Computed values

formula	space group	case	method	remark	result	experiment
MgCu2In	Fm-3m	-	DFT-PBEsol	without LO-TO splitting	highest Γ-point phonon frequency 250 1/cm	-
WPt2Si3	Pmc2_1	-	MACE-MPA-0 (machine-learned potential)	-	Debye temperature derived from elastic moduli 357.4 K	-
perovskite GdVO3	-	(001) face, t_film = 7.9 Å	hybrid DFT (HSE06)	not the ground state; doubtful: it includes the strain energy of another functional's geometry	E_surf 1.43 J m-2	-
LaZnSbS	R-3m	point defect Sc_La, site fraction 1/8	hybrid DFT (HSE06)	-	calculated width of the largest electronic gap close to EF 0.438 eV; calculated energy gap between occupied and unoccupied states 0.438 eV	-
MgZrAuAg	F-43m	point defect Ta_Zr, site fraction 1/8	DFT (r2SCAN)	-	length of lattice vector a 6.676 Å; average nearest-neighbor distance at the 8-coordinate dopant site 2.810 Å; volumetric strain based on volume per atom -0.861 %	-
Ti4MoWP4	P4/m	-	DFT (r2SCAN)	-	DOS near EF (about ±0.4 eV) 0.547 states/eV per atom; G_VRH 108.8 GPa; Young's modulus (Voigt–Reuss–Hill average) 272.7 GPa; Ti2WP2–Ti2MoP2 mixing energy (P4/mbm endmembers as reference) -0.875 meV/atom; Poisson's ratio (Voigt–Reuss–Hill average) 0.253; longitudinal sound speed in the polycrystalline material 6.848 km/s	-
Ca2Zn3Ga4Si	C222	Hg substituting for Ga (site 2 of 3), 1 in 12	DFT (r2SCAN)	-	length of lattice vector a 5.861 Å; unit cell dimension b 5.853 Å; c-axis length 11.00 Å; average nearest-neighbor distance at the 4-coordinate dopant site 2.663 Å; volumetric strain based on volume per atom 1.373 %	-
Ti6WAl5	Cmmm	-	SevenNet-0 (machine-learned potential)	-	average volume per atom 16.3 Å3/atom	-
Ni3AuIn2	P-6m2	neutral point defect v_In (9-fold site), 36-atom supercell, referenced to the pure elements	DFT (LDA)	doubtful: it includes the strain energy of another functional's geometry	formation enthalpy 3.82 eV	-
AuAg5	P4/mmm	-	HISS	-	calculated band-gap energy 0.00 eV	-
TaMo6	R-3m	-	DFT (r2SCAN)	-	length of lattice vector a 4.488 Å; c-axis length 19.23 Å; volumetric mass density 11.24 g/cm³; average nearest-neighbor distance ⟨dNN⟩ 2.717 Å; minimum nearest-neighbour distance 2.697 Å	-
Cs2AgFeCl6	Fm-3m	neutral Ag interstitial, 40-atom cell, from the pure elements	DFT (r2SCAN)	not the ground state	formation enthalpy 1.07 eV	-
Hf2PtS3Se3	-	neutral point defect v_S (site 1 of 3) in a sheet, 27-atom supercell, referenced to the pure elements	r2SCAN+SOC	doubtful: it includes the strain energy of another functional's geometry	formation enthalpy 2.02 eV	-
TiIrAu	-	(100)-cut slab, thickness t ≈ 13 Å (ordered-cell indices), Cu substitution at the outermost Au sites	DFT (LDA)	-	vacuum work function 4.55 eV	-
Pb3Sn2S5	Immm	neutral point defect H_i, calculated in a cell of 30 atoms	DFT (r2SCAN)	-	maximum displacement of a host atom from its unrelaxed position 0.519 Å	-
Na2PdCl6	R-3	-	PBEsol+DMFT	-	largest lasting magnetic moment of any d shell in the paramagnetic regime 0.037 μB; maximum short-time (τ = 0) d-shell moment 1.069 μB	-
Mg3Y4Sn	R-3m	Ag substituting for Mg (next to 3 Mg, 3 Sn and 8 Y), 1 in 12	DFT (r2SCAN)	-	length of lattice vector a 5.321 Å; c-axis length 26.16 Å; average nearest-neighbor distance at the 14-coordinate dopant site 3.473 Å; volumetric strain based on volume per atom -0.544 %	-
1T-vanadium disulfide	-	point defect Sc_V, site fraction 1/9	DFT (LDA)	-	DOS near EF (about ±0.4 eV) 0.668 states/eV per atom; spin polarisation near the Fermi level 12.06 %; total spin magnetic moment of the cell 3.352 μB; largest single-site spin moment (m_max) 0.443 μB	-
La5YAs6	C2/m	-	PET-OMAD-S (machine-learned potential)	-	G_VRH 19.59 GPa; Young's modulus (Voigt–Reuss–Hill average) 53.98 GPa; Poisson's ratio (Voigt–Reuss–Hill average) 0.378; longitudinal sound speed in the polycrystalline material 4.063 km/s; vt (polycrystal) 1.799 km/s; Debye temperature derived from elastic moduli 198.6 K	-
MgAl2Se4	P-42m	-	evGW0@PBEsol	-	calculated width of the largest electronic gap close to EF 3.252 eV; calculated energy gap between occupied and unoccupied states 3.252 eV	-
vanadyl molybdate (VMoO5)	P4/n	-	v2-sregTM	-	DOS near EF (about ±0.4 eV) 0.125 states/eV per atom; spin polarisation near the Fermi level 33.32 %; largest single-site spin moment (m_max) 0.799 μB	ordered moment = 0.41 μB (for V, 2 K, neutron powder diffraction)
ScRu4Sn6	I-42m	(100) face, t_film = 10.2 Å	DFT (LDA)	-	vacuum work function 4.28 eV	-
CsTlCu2Cl4	I222	(100) face, t_film = 18.4 Å	DFT (r2SCAN)	-	ionization potential (IP) 5.35 eV	-
YNi4Al	Cmmm	neutral point defect v_Y, 36-atom supercell, referenced to the pure elements	r2SCAN+rVV10	-	formation enthalpy 4.86 eV	-